We ran DFT-r2SCAN on Ni$_{3}$Ge (Pmmn, orthorhombic) and found that its reflectance (450 nm) is 49 %, its reflectance (550 nm) is 57 %, its reflectance (633 nm) is 60 % and its reflectance (650 nm) is 60 %.
When Sc$_{2}$HfZnN (P4/mmm, tetragonal) is calculated with DFT-r2SCAN, the reflectance (450 nm) is 53 %, the reflectance (550 nm) is 52 %, the reflectance (633 nm) is 45 % and the reflectance (650 nm) is 46 %.
We ran DFT-r2SCAN on TiV (P21/m) and found that its mean Bader basin volume (Ti) is 14.2 Å³ and its mean Bader basin volume (V) is 17.5 Å³.
When TaNbBeB (Amm2, orthorhombic) is calculated with DFT-r2SCAN, the reflectance (450 nm) is 45 %, the reflectance (550 nm) is 49 %, the reflectance (633 nm) is 51 % and the reflectance (650 nm) is 50 %.
We ran DFT-r2SCAN on CuGaHfSe$_{3}$ (Cmcm, orthorhombic) and found that its electrons per atom (filled shells, Ga 4s) is 1.9, its band centre from the valence band top (filled shells, Ga 4s) is -4.25 eV, its electrons per atom (filled shells, Ga 4p) is 1.0, its electrons per atom (filled shells, Cu 3d) is 9.7, its band centre from the valence band top (filled shells, Cu 3d) is -2.55 eV and its electrons per atom (filled shells, Hf 5d) is 2.8.
When Sr$_{2}$CdZn$_{4}$Sn$_{3}$ (P$\bar{4}$m2, tetragonal) is calculated with DFT-r2SCAN, the plasma frequency is 4.15 eV, the rms Fermi velocity is 7.57 ×10⁵ m/s, the resistivity times mean free path is 23.4 ×10⁻¹⁶ Ω m², the lowest plasma frequency is 1.93 eV, the highest plasma frequency is 4.89 eV and the resistivity times mean free path along best axis is 17.3 ×10⁻¹⁶ Ω m².
When ordered Mg$_{0.2}$Hg$_{0.8}$Te (I$\bar{4}$m2, tetragonal) is calculated with r2SCAN+rVV10, the electron effective mass is 0.03 m_e.
When IrSbS$_{4}$ (C2/m, monoclinic) is calculated with r2SCAN+rVV10 shifted to the HSE06 gap, the refractive index at long wavelengths is 3.14, the electronic permittivity is 9.88, the refractive index at 589 nm is 3.75, the birefringence at long wavelengths is 0.617, the birefringence at 589 nm is 0.951 and the onset of direct absorption at 1 per μm is 2.19 eV.
Experiment gives Sr2CaMoO6 (P21/c) a band gap of 2.7 eV (powder, diffuse reflectance). We ran GW (G0W0@r2SCAN) on Sr$_{2}$CaMoO$_{6}$ (Pmmn, orthorhombic) and found that its calculated least direct gap is 4.06 eV, its quasiparticle weight at valence top is 0.74, its quasiparticle weight at conduction bottom is 0.78, its calculated band gap with spin-orbit coupling is 3.95 eV and its calculated least direct gap with spin-orbit coupling is 4.06 eV.
We ran DFT-r2SCAN on ScCo$_{4}$Ge$_{6}$ (I$\bar{4}$2m, tetragonal) and found that its plasma frequency is 2.78 eV, its rms Fermi velocity is 3.12 ×10⁵ m/s, its resistivity times mean free path is 21.5 ×10⁻¹⁶ Ω m², its lowest plasma frequency is 2.02 eV, its highest plasma frequency is 3.09 eV and its resistivity times mean free path along best axis is 17.8 ×10⁻¹⁶ Ω m².
When Ta2NbMn9 (P1) is calculated with DFT-r2SCAN, the field gradient Vzz (Nb) is -3.98 ×10²¹ V/m², the field gradient's asymmetry (Nb) is 0.45, the quadrupole coupling size (Nb) is 30.8 MHz and the highest NQR line (Nb) is 5.05 MHz.
When LaPtSb (P63/mmc) is calculated with r2SCAN+rVV10, the interband ε2 (0.5 eV) is 18, the interband ε2 (0.75 eV) is 8.4, the interband ε2 (1 eV) is 14, the interband ε2 (1.25 eV) is 21, the interband ε2 (1.5 eV) is 21 and the interband ε2 (2 eV) is 16.
We ran r2SCAN+U on Ba$_{3}$Mo$_{2}$O$_{2}$(PO$_{4}$)$_{4}$ (P$\bar{1}$, triclinic) and found that its electron density of states mass is 7.4 m_e, its effective density of conduction states at 300 K is 5.1e+20 per cm³, its distance to the next conduction band of its spin is 0.01 eV, its distance to the conduction bottom of the other spin is 0.60 eV, its hole mass is 14 m_e and its hole density of states mass is 5.5 m_e.
We ran DFT-r2SCAN on ZrTiIn2 (P4/mmm) and found that its permittivity at 633 nm (ε1) is 2.2 and its permittivity at 633 nm (ε2) is 17.
We ran DFT-r2SCAN on BaCu4Al2 (I4/mcm) and found that its volume is 17.2 Å³/atom.
We ran DFT-r2SCAN on Hf$_{4}$MoIr$_{3}$ (I4/mmm, tetragonal) and found that its colour CIELAB (L*) is 77, its colour CIELAB (a*) is -1, its colour CIELAB (b*) is -1 and its colour CIELAB (C*) is 2.